formula  space group  system  measured  method  result
orthorhombic YOsB2  Pnma  -  -  r2SCAN meta-GGA  magnetic moment 0.0 μB per atom
monoclinic W3O6(BO3)2  P2  -  -  HSE06 hybrid DFT  calculated band gap 3.6 eV
BaO  Cmcm  -  BaO (phase not stated): band gap = 3.98 eV (2 K, direct, at X)  DD-r2SCANH with spin-orbit coupling  calculated band gap 4.6 eV
cubic caesium sodium bismuth chloride  Fm-3m  -  volume = 31.87 Å³/atom (298 K, diffraction)  r2SCAN meta-GGA  volume 32 Å³ per atom
monoclinic yttrium oxyorthogermanate  C2/c  -  -  r2SCAN meta-GGA  magnetic moment 0.0 μB per atom
trigonal ScIn2Te3  P-3m1  -  -  r2SCAN meta-GGA  volume 31 Å³ per atom
InBi  P4/nmm  -  -  r2SCAN+rVV10  calculated band gap of a free layer 0.00 eV
orthorhombic K2LiP  Cmcm  -  -  HSE06 hybrid DFT  calculated least direct gap 1.87 eV
K4OBr2  C2/m  -  -  r2SCAN+rVV10  formation energy -1.6 eV per atom
CuGe2P3  Cc  -  -  r2SCAN meta-GGA  magnetic moment 0.0 μB per atom
tetragonal SrAlSi3  I4mm  -  -  DFT (PBEsol)  volume 20 Å³ per atom
hexagonal BaTi3Sb5  P6/mmm  element: Ba  -  a learned potential, harmonic, on a structure that the potential relaxed and DFT didn't  lowest optical phonon at Γ (negative if imaginary) by a learned potential 32 cm⁻¹; highest phonon at Γ without the LO shift by a learned potential 304 cm⁻¹; lowest phonon among the waves that double the cell (negative if imaginary) by a learned potential -19 cm⁻¹; most imaginary phonon (negative, or 0 if there is none) by a learned potential -22 cm⁻¹; top of the phonon spectrum by a learned potential 304 cm⁻¹
monoclinic KAsS2  C2/c  -  -  rev-vdW-DF2  volume 28 Å³ per atom
monoclinic K5As4  C2/m  -  -  r2SCAN meta-GGA  least plasma energy over polarisations 0.33 eV; share of sunlight that a flat surface absorbs 78 %; plasmonic quality −ε1/ε2 at 633 nm 0.00; reflectance at 633 nm 20 %; transmittance of daylight through a film 10 nm thick 65 %; contrast of the reflectance between polarisations at 633 nm 18 points
orthorhombic LiSrIn  Pnma  -  -  DFT (PBE)  volume 28 Å³ per atom
rhombohedral LTP  R-3c  -  -  r2SCAN+rVV10  largest Brillouin figure n⁷p²/ρv 58.7 10⁻⁹ m² s/kg; change of the mean refractive index with pressure 0.49 10⁻³ per GPa; largest stress-optic coefficient 6.8 per TPa; largest acousto-optic figure of merit for longitudinal sound 0.75 10⁻¹⁵ s³/kg